Simulation summary

Crystal & Symmetry & System & Method & Volume [Å³/atom] & experiment \\
\hline
α-quartz SiO$_2$ & P3$_2$21, no. 154 & - & LDA & 12 & volume = 12.58 Å³/atom (diffraction) \\
tetragonal Na$_4$SrSe$_2$F$_2$ & P4/mmm, no. 123 & - & PET-MAD-S 1.6+D3(BJ) (machine-learned potential) & 26 & - \\
monoclinic Ga$_2$AlSb$_3$ & Pm, no. 6 & +2% uniaxial strain along [001] & PET-OMat-S (machine-learned potential) & 30 & - \\
rock-salt PbSe & Fm-3m, no. 225 & - & MACE-MPA-0 (machine-learned potential) & 30 & volume = 28.71 Å³/atom (diffraction) \\
α-Cr$_2$O$_3$ & - & - & PBEsol & 9 & volume = 9.66 Å³/atom (diffraction) \\
B1 AgCl & - & - & GFN1-xTB (tight binding) & 22 & volume = 21.33 Å³/atom (diffraction) \\
rhombohedral ordered Hg$_{0.5}$Mg$_{0.5}$Se$_{0.5}$Te$_{0.5}$ & R3m, no. 160 & - & SevenNet-l3i5+D3(BJ) (machine-learned potential) & 31 & - \\
ZrTi6N7 & C2/m & +1.5% biaxial strain in the (001) plane & SevenNet-l3i5 (machine-learned potential) & 10 & - \\
tetragonal ScYAl$_2$N$_4$ & P-42m, no. 111 & - & PBE & 13 & - \\
orthorhombic BaPbO$_3$ & Imma, no. 74 & - & PET-OMat-S (machine-learned potential) & 16 & volume = 15.44 Å³/atom (diffraction) \\
NbFeSb half-Heusler & - & - & PET-OMat-S (machine-learned potential) & 18 & - \\
CaCuS2 & P4/mmm & - & PBEsol & 19 & - \\